Simulation summary

Ti3Ta2NbC6 (P3m1), +1.6% biaxial strain in the (0001) plane | PET-MAD-S 1.6 (machine-learned potential) | strain energy E_s 7.910 meV/atom | direction-averaged in-plane stress σ_ip (positive for tension) 7.363 GPa
ordered Ga0.75Al0.25N (Pm), under 4 GPa | GW (G0W0@PBE) | theoretical min. direct gap 3.853 eV; vs lab value: Ga0.75Al0.25N (alloy, P63mc): band gap = 3.95 eV (film, 106 nm, 300 K, spectroscopic ellipsometry)